Ga3InN4 (P3m1)
functional: DFT-PBEsol
volume: 12.4 Å³/atom

wurtzite CdS, at 3 GPa
functional: Stillinger-Weber (force field)
volume: 23.7 Å³/atom
observed: CdS (P63mc) at ambient pressure: volume = 25.12 Å³/atom (diffraction)

Au2PdIn (P4/mmm), -1% biaxial strain in the (001) plane
functional: DFT (LDA)
volume: 16.7 Å³/atom

NaBiO₂ (P4mm, No. 99), at 5 GPa
functional: PET-MAD-S 1.6+D3(BJ) (machine-learned potential)
volume: 13.6 Å³/atom
observed: NaBiO2 (C2/c) at ambient pressure: volume = 15.60 Å³/atom (diffraction)

PbRuO₃ (Pm3̄m, No. 221)
functional: DFT (r2SCAN)
volume: 12.4 Å³/atom

tetragonal SiS₂
functional: DFT (r2SCAN)
volume: 22.3 Å³/atom
observed: volume = 21.34 Å³/atom (diffraction)

ordered Hf₁.₅Zr₀.₅N (Amm2, No. 38), at 15 GPa
functional: DFT-PBEsol
volume: 14.3 Å³/atom

Zn₅SSe₂Te₂ (Imm2, No. 44)
functional: DFT-PBEsol
volume: 23.9 Å³/atom

CoNi₂Cu (R3m, No. 160), -2.4% uniaxial strain along [11-20]
functional: PET-OMat-S (machine-learned potential)
volume: 10.9 Å³/atom

MoReS₄ (Pm, No. 6), +0.5% uniaxial strain along [100]
functional: r2SCAN+D3(BJ)
volume: 17.8 Å³/atom

TiTaCAl (R3m)
functional: MACE-MPA-0 (machine-learned potential)
volume: 14.5 Å³/atom

spinel CoFe2O4 (Fd-3m)
functional: DFT (r2SCAN)
volume: 10.8 Å³/atom